Simulation summary

According to GGA-PBE, Er2Cr3Pd2 [Cmcm] has a volume of 19 Å³ per atom.

According to GGA-PBE, Mn2STe [P-6m2] (+3.6% shear strain between [11-20] and [0001]) has a max. atomic spin moment ms of 3.924 Bohr magnetons, a total energy per atom referenced to zero strain of 1.111 meV atom⁻¹ and a shear stress component of 0.500 GPa.

According to GGA-PBE, TiCo2Al3 [P-3m1] has a D_calc of 4.951 g/cm^3, an average nearest-neighbor distance ⟨dNN⟩ of 2.530 Å, a unit-cell parameter a of 2.773 Å, a c lattice constant of 12.42 Å and an average Co-site bond length (12 nearest neighbors) of 2.630 Å.

At the GGA-PBEsol level, GeSiO4 [Fmmm] shows an electron effective mass m* of 0.51 m_e.

According to GGA-PBEsol, K2FCl [P4/mmm] has a calculated VBM–CBM gap of 5.1 eV.

At the RPBE level, C [Fd-3m] shows a GH of 505.3 GPa, a modulus of elasticity (Hill average) of 1080 GPa, a C44 of 550.1 GPa, a polycrystalline shear wave velocity of 12.16 km s⁻¹ and a Debye temperature from elastic constants of 2192 K. Experimentally, C (Fd-3m) has a shear modulus of 536 GPa (diamond, isotropic-solid value), a Young's modulus of 1000 GPa (diamond, type IIa), a C44 of 550 GPa (diamond, single crystal, 298 K), a transverse speed of sound of 12.8 km/s (diamond) and a Debye temperature of 2230 K (diamond, limit as T approaches 0 K).

At the GGA-PBE level, WMoP2Br2 [P-6m2] shows a density of states within about 0.2 eV of the Fermi energy of 0.987 states/eV per atom.

At the PBE+D3(BJ) level, HfNb3S8 [P-3m1] shows a volume of 19 Å³ per atom.

According to r²SCAN, Pt2Pd2GeSi3 [Pm] (-3.6% uniaxial strain along [100]) has a d_max from Pt to its first coordination shell of 3.028 Å and a mean transverse strain ε_trans of 1.193 %.

At the AM05 level, Rb2GeS3 [C2/m] shows a volume of 32 Å³ per atom. Experimentally, it has a volume of 30.40 Å³/atom (296 K, diffraction).

At the GGA-PBE level, Be12Ni [I4/mmm] shows a D_calc of 2.597 g/cm^3, an average nearest-neighbor distance ⟨dNN⟩ of 2.138 Å, a unit-cell parameter a of 7.179 Å, a c lattice constant of 4.140 Å and an average Ni-site bond length (20 nearest neighbors) of 2.633 Å.

According to GGA-PBE, ZrReS4 [P-6m2] has a density of states within about 0.2 eV of the Fermi energy of 0.598 states/eV per atom and a max. atomic spin moment ms of 0.000 Bohr magnetons.

At the GGA-PBEsol level, ordered Sc0.5In0.5N [P4/mmm] (remark: without LO-TO splitting) shows a highest Γ-point phonon frequency of 507 cm-1.

According to AM05, D019 Ti3Ga (+1.5% strain applied along the [11-20] axis) has a volume of 16 Å³ per atom. As measured, unstrained Ti3Ga (P63/mmc) has a volume of 16.54 Å³/atom (diffraction).

According to PET-OMat-S (machine-learned potential), V2Ni [Fm-3m] has a volume of 15 Å³ per atom.

According to AM05, NiAgCuIn [Pmmm] (at the lattice parameters of PtAgCuIn) has a density of states within about 0.2 eV of the Fermi energy of 0.516 states/eV per atom, a mean Fermi velocity ⟨vF⟩ of 5.755 10⁵ m/s and a max. atomic spin moment ms of 0.000 Bohr magnetons.

At the SCAN level, Ni2Ge [Pnma] (remark: doubtful: it includes the strain energy of another functional's geometry) shows an enthalpy of formation of -0.3 eV atom⁻¹. When Ni2Ge (Pnma) is measured, the formation enthalpy is -26.3 kcal/mol (298 K).

At the GGA-PBE level, Pb3HgSTe3 [P3m1] (remark: doubtful) shows a density of states within about 0.2 eV of the Fermi energy of 0.206 states/eV per atom.

According to r2SCAN+rVV10, Pb2AlTaO6 [P4/mmm] (remark: doubtful) has an electron effective mass m* of 0.44 m_e.

According to LDA, CdHgSeTe [R3m] (pressure: 1 GPa) has a volume of 30 Å³ per atom.

At the GGA-PBE level, Li2BiSbO6 [P4/m] shows a unit-cell parameter a of 5.539 Å, a c lattice constant of 4.059 Å, a D_calc of 5.875 g/cm^3, an average nearest-neighbor distance ⟨dNN⟩ of 2.091 Å, a minimum distance from Li to its nearest neighbors of 2.406 Å and a d_max from Li to its first coordination shell of 2.406 Å.

According to r²SCAN, TaVSe5 [Cmmm] has a density of states within about 0.4 eV of the Fermi energy of 0.638 states/eV per atom.

According to SCAN, YAl2Si2 [P-3m1] has a volume of 20 Å³ per atom. Experimentally, YAl2Si2 (P-3m1) has a volume of 20.06 Å³/atom (diffraction).

According to PET-OMat-S (machine-learned potential), Fe7O8 [R-3m] (-1.5% uniaxial strain along [0001]) (remark: doubtful) has a total energy per atom referenced to zero strain of 0.904 meV atom⁻¹ and an axial stress under uniaxial loading (tensile positive) of -1.881 GPa.

At the PBE+D3(BJ) level, ordered GaTe0.5Se0.5 [P-6m2] (+1.2% (0001) biaxial strain) shows a relative change in the (0001) interplanar spacing of -1.075 %.

According to PW91, ordered W0.5Mo0.5N [P-3m1] (+3% strain applied along the [1-100] axis) has a density of states within about 0.2 eV of the Fermi energy of 0.447 states/eV per atom and a mean Fermi velocity ⟨vF⟩ of 7.137 10⁵ m/s.

According to PET-OMat-S (machine-learned potential), CaLa4ZnSe8 [I-4] (remark: without LO-TO splitting) has a highest Γ-point phonon frequency of 192 cm-1.

According to optB88-vdW, Hf2TaC3 [C2/m] (C2/m order with 50% unlike pairs) has a calculated VBM–CBM gap of 0.0 eV.

At the WC level, CaPbHf2O6 [Pmm2] (remark: doubtful: it includes the strain energy of another functional's geometry) shows an enthalpy of formation of -3.2 eV atom⁻¹.

At the r²SCAN level, GeBiSbTe4 [R3m] (remark: doubtful: it includes the strain energy of another functional's geometry) shows an enthalpy of formation of -0.1 eV atom⁻¹.

At the PBE+D3 level, Zn2SbI [P3m1] shows an enthalpy of formation of -0.2 eV atom⁻¹.

At the PET-MAD-S 1.6+D3(BJ) (machine-learned potential) level, ordered W0.5Mo0.5Te2 [P-6m2] shows a min. optical phonon freq. at Γ (imag. as negative) of 14.61 cm-1.